First-principles data

Calculations on ordered Rb₀.₄K₀.₆Cl [#12] (+1% biaxial strain in the (001) plane) with PBEsol yield a volume of 28 Å³/atom.

With PET-OMAD-S (machine-learned potential), we obtain for LiBe₂PbGe [#129] a volume of 17 Å³/atom.

With r2SCAN, we obtain for LiNa₂CuSe₂ [#187] (+0.5% biaxial strain in the (0001) plane) a volume of 20 Å³/atom.

Calculations on Ag2BiPS4 [C2/m] with PBEsol yield a volume of 19 Å³/atom.

With PET-OMat-S (machine-learned potential), we obtain for Cu2MnSiTe4 [I-42m] (at 4 GPa) a volume of 26 Å³/atom.

Calculations on MnFe₂Pt₄Ni₅ [#25] (-1.5% uniaxial strain along [100]) with PET-OMat-S (machine-learned potential) yield a volume of 13 Å³/atom.

Calculations on corundum-type In2O3 [R-3c] with SevenNet-l3i5+D3(BJ) (machine-learned potential) yield a volume of 13 Å³/atom. Experiment gives In2O3 (R-3c) a volume of 12.61 Å³/atom (diffraction).

Calculations on TaNb7P8 [Fmm2] with revTPSS yield a volume of 16 Å³/atom.